Q: What does PBE+D3(BJ) give for CdI2-type HfS2 (under biaxial strain of +2.4% in the (0001) plane)?
A: The calculated energy band gap is 1.0 eV.
When unstrained HfS2 (1T, CdI2-type, P-3m1) is measured, the band gap is 1.99 eV (300 K, optical absorption).